First-principles data

Within PBEsol, cubic Laves phase Rh2Sm is found to have a density of states within about 0.4 eV of the Fermi level of 3.060 states/eV per atom, a spin polarisation near the Fermi level of 80.87 % and a largest spin moment on one atom of 5.347 μB.
AlCuSeTe [No. 24] was studied in r2SCAN, where its lattice constant a equals 5.834 Å, its lattice constant b equals 5.837 Å and its lattice constant c equals 11.49 Å.
Within r2SCAN, BiV5Zr6C2 [No. 8] (small pair separation) (remark: doubtful: the cells may differ in a second way, such as a distortion that only some of them made, so their differences needn't come from the stated change) is found to have a density of states within about 0.4 eV of the Fermi level of 0.965 states/eV per atom.
Within HISS, ScZrS3 [P-6c2] is found to have a volume of 21.7 Å³ per atom.
Within HSE06, the (001) surface of MnCoGe [Pnma] (14.0 Å film) (remark: doubtful: it includes the strain energy of another functional's geometry) is found to have a surface energy of 1.47 J/m².
Within DD-r2SCANH, MgNa3HP2O8 [No. 2] is found to have a calculated widest gap near the Fermi level of 9.590 eV and a calculated gap between filled and empty levels of 9.590 eV.
Within HSEsol, the (110) surface of V4Mo5 [I4/mmm] (19.4 Å film) is found to have a density of states within about 0.2 eV of the Fermi level of 0.565 states/eV per atom.
Ga_Zn (site 2 of 3) in Zn3Ca5 [No. 69] (site fraction 1/12) was studied in r2SCAN, where its density of states within about 0.4 eV of the Fermi level equals 0.811 states/eV per atom.
AlLa2Si (010) [No. 26] (6.1 Å thick film) was studied in LDA, where its work function equals 3.30 eV.
Within r2SCAN, CoNbP (10-10) [No. 189] (15.6 Å thick film) is found to have a work function of 3.79 eV.
V5Nb (10-10) [No. 164] (7.4 Å thick film) was studied in SOGGA (remark: doubtful: it includes the strain energy of another functional's geometry), where its surface energy equals 2.96 J/m².
Within r2SCAN+D3(BJ), SnAs [R3m] is found to have a volume of 28.9 Å³ per atom.
When SnSe2 (P-3m1) is measured, the volume is 25.74 Å³/atom (diffraction). tin diselenide [No. 166] was studied in rVV10, where its volume equals 27.5 Å³ per atom.
Pt6Co7 (10-11) [No. 166] (12.1 Å thick film) was studied in PBEsol, where its work function equals 5.08 eV.
The (11-20) surface of Co3NiCu3 [R3m] (6.2 Å film) was studied in PBEsol, where its density of states within about 0.2 eV of the Fermi level equals 1.057 states/eV per atom, its spin polarisation near the Fermi level equals -64.33 % and its largest spin moment on one atom equals 1.869 μB.
The (010) surface of PbSn5Se6 [C2/m] (19.0 Å film) was studied in HSE06 (remark: doubtful: it includes the strain energy of another functional's geometry), where its surface energy equals 0.28 J/m².
Within BEEF-vdW, LiKS (11-20) [No. 194] (6.2 Å thick film) is found to have a surface energy of 0.53 J/m².
Within PBEsol+D3(BJ), Sr2NH [R-3m] is found to have a calculated band gap of 1.80 eV.
Within HSE06, neutral Ni_i in NiCo4WSi9 [No. 160] (supercell size: 45 atoms) is found to have a density of states within about 0.4 eV of the Fermi level of 0.226 states/eV per atom.
A-site-ordered perovskite Mn4Cu3EuO12 was studied in r2SCAN (remark: not the ground state), where its density of states within about 0.4 eV of the Fermi level equals 0.376 states/eV per atom, its spin polarisation near the Fermi level equals 64.06 % and its largest spin moment on one atom equals 6.062 μB.
In2Co (101) [No. 140] (10.5 Å thick film) was studied in LDA, where its work function equals 4.59 eV.
Sr2RaF6 (100) [No. 139] (4.2 Å thick film) was studied in r2SCAN+rVV10, where its surface energy equals 0.58 J/m².
Within rev-vdW-DF2, SnPd2 [No. 189] is found to have a density of states within about 0.4 eV of the Fermi level of 0.313 states/eV per atom.
AgAu3Sn4Sb4 [P-43m] was studied in PBEsol, where its density equals 9.031 g/cm³, its mean distance to the nearest neighbour equals 2.913 Å, its lattice constant a equals 6.734 Å, its mean distance from Ag to its 8 nearest neighbours equals 2.931 Å and its mean distance from Au to its 8 nearest neighbours equals 2.911 Å.
Within v2-sregTM, Fr3As [No. 194] is found to have a density of states within about 0.2 eV of the Fermi level of 0.687 states/eV per atom.
Co_Pt in Cu3Pt2 [No. 12] (site fraction 1/12) was studied in MACE-MPA-0 (machine-learned potential), where its substitution energy equals 0.59 eV.
CuCoTi6 [No. 139] was studied in r2SCAN+rVV10, where its density of states within about 0.2 eV of the Fermi level equals 0.913 states/eV per atom.
Within r2SCAN+D3(BJ)-ATM, Sn_In in AlIn2Sb3 [No. 8] (site fraction 1/10) is found to have a calculated widest gap near the Fermi level of 0.418 eV and a calculated gap between filled and empty levels of 0.000 eV.
Within PBEsol+DMFT, neutral V_Rh in Ni2RhFe [No. 139] (supercell size: 36 atoms) is found to have a largest lasting moment of a d shell in the paramagnet of 2.663 μB and a largest instantaneous moment of a d shell of 2.855 μB.
Within r2SCAN, GaAlSiO5 [No. 36] is found to have a density of 4.424 g/cm³, a mean distance to the nearest neighbour of 1.788 Å, a lattice constant a of 3.507 Å, a lattice constant b of 9.470 Å, a lattice constant c of 9.258 Å and a mean distance from Al to its 6 nearest neighbours of 1.957 Å.
As_Te in VCu3S3Te [No. 160] (site fraction 1/4) was studied in HSE06, where its calculated widest gap near the Fermi level equals 1.428 eV and its calculated gap between filled and empty levels equals 0.000 eV.
Within r2SCAN, Sn8RhIr5 [No. 1] is found to have a formation energy of -0.23 eV per atom.